compound; symmetry; case; functional; remark; result; experiment
Rh6MgP4; P-6m2, No. 187; substitutional O impurity at the P site (9-fold site), 1 in 12; PBEsol; -; substitutional energy 3.14 eV; -
CdI2-type FeBr2; P-3m1; -; LDA; -; "N(E) within ~0.2 eV of E_F 1.008 states/eV per atom; Fermi velocity averaged over the Fermi surface 1.101 10⁵ m/s; spin polarisation in the vicinity of the Fermi level -100 %; largest local magnetic moment (spin contribution) 3.338 μ_B"; ordered moment 4.2 μB (for Fe, 4.2 K)
MgZn2O3; P3m1; (11-20) surface, 8.2 Å film; HSEsol; -; theoretical E_gap 3.20 eV; MgZn2O3 (alloy, P63mc): band gap 3.99 eV (film, optical transmission)
LiBi2; Cmcm; (010) surface, 22.9 Å film; MACE-MPA-0 (machine-learned potential); -; surface energy γ 0.45 J/m²; -
(010) CuBaF4 surface; Cmc21, No. 36; 7.1 Å film; RPBE; doubtful; net magnetization 0.04 μ_B/atom; -
(100) α-PbO2-type germanium dioxide surface; -; 6.6 Å film; rigid-ion Morse (force field); -; surface energy γ 2.79 J/m²; -
Cr2SbBr2I; Pmm2, No. 25; -; rev-vdW-DF2; -; net magnetization 1.10 μ_B/atom; -
(100) orthorhombic perovskite lanthanum gallate surface; -; 11.0 Å film; PBEsol; -; IP 6.00 eV; -
(11-20) rhombohedral lanthanum cobaltite surface; -; 5.4 Å film; r2SCAN; doubtful: it includes the strain energy of another functional's geometry; surface energy γ 1.39 J/m²; -
Al3CuNiPt; R3m, No. 160; substitutional Zn impurity at the Al site (next to 3 Al, 3 Cu, 3 Ni and 1 Pt), 1 in 12; rev-vdW-DF2; -; N(E) within ~0.4 eV of E_F 0.513 states/eV per atom; -
TaWSSe3; P3m1; P substituting for S, 1 in 4; r2SCAN; doubtful: it includes the strain energy of another functional's geometry; substitutional energy 2.00 eV; -
Ga3AlP2As2; R3m, No. 160; -; PBE; -; largest normal-mode wavenumber at the simulation cell's Brillouin-zone center 422.8 cm^-1; -
In2CS; P3m1, No. 156; neutral S on the In site (4-fold site), 36-atom cell, from the pure elements; r2SCAN; doubtful: it includes the strain energy of another functional's geometry; formation energy 1.11 eV; -
In2Al6Te2Se3S3; P3m1, No. 156; -; PBE+D3(BJ)+SOC; -; average volume per atom 25.9 Å³ per atom; -
In2Ga4As5Sb; P3m1; -; r2SCAN; -; formation energy per atom -0.34 eV/atom; -
Al4RhIr; I4/mmm, No. 139; neutral vacant Rh site, 24-atom cell, from the pure elements; PBE; -; formation energy 2.72 eV; -
LiNbO3-type lithium tantalate; -; neutral vacant Ta site, 40-atom cell; r2SCAN; -; "net spin magnetization integrated over the cell 5 μ_B; largest local magnetic moment (spin contribution) 0.968 μ_B"; -
(010) orthorhombic KCNS surface; -; 6.6 Å film; r²SCAN+rVV10; -; surface energy γ 0.28 J/m²; -
CoPAs2Cl2; C2, No. 5; two-dimensional crystal, 1 layer; rev-vdW-DF2; -; formation energy per atom -0.17 eV/atom; -
(110) face-centered cubic ruthenium surface; -; 6.7 Å film; PBE; -; "mean nearest-neighbour distance 2.570 angstrom; vertical distance between the film's topmost and bottommost nuclei 5.100 angstrom; smallest interatomic separation 2.550 angstrom"; -
NiMoSi; F-43m, No. 216; substitutional Pd impurity at the Ni site, 1 in 8; PBE; -; "a 5.636 angstrom; doped-site bond distance d_avg, averaged over the 8 nearest neighbours 2.649 angstrom; atomic volume change ΔΩ/Ω_0 1.713 %"; -
tantalum disulfide; -; substitutional Bi impurity at the Ta site in a sheet, 1 in 12; PET-OMat-S (machine-learned potential); -; substitutional energy 3.40 eV; -
D023 zirconium trialuminide; I4/mmm, No. 139; -; r²SCAN+D3(BJ)-ATM; -; N(E) within ~0.4 eV of E_F 0.252 states/eV per atom; -
iron; Fmmm, No. 69; under -1.2% of biaxial strain in the (110) plane; LDA; -; "N(E) within ~0.4 eV of E_F 1.388 states/eV per atom; largest local magnetic moment (spin contribution) 1.265 μ_B"; unstrained Fe (fcc, Fm-3m): ordered moment 0.7 μB (for Fe, metastable fcc phase)